First-principles data

Sr$_2$Cu$_2$CoO$_2$S$_2$ (No. 139) was studied in optB88-vdW, where its volume equals 15.6 Å³/atom. In experiments on it, the volume is 15.68 Å³/atom (diffraction).
Within r2SCAN, NaRbKSb (F-43m) is found to have a volume of 38.6 Å³/atom.
Within HSE06, HfTiIr$_6$ (No. 225) is found to have a volume of 14.7 Å³/atom.
ZrSnO$_4$ (No. 12) was studied in HSE06, where its volume equals 14.4 Å³/atom.